copper nitride Cu3N [Pm-3m], -1.5% uniaxial deformation along [111]
functional: r2SCAN meta-GGA
atomic volume: 13.6 A^3/atom
expt.: unstrained Cu3N (Pm-3m): volume = 13.87 Å³/atom (diffraction)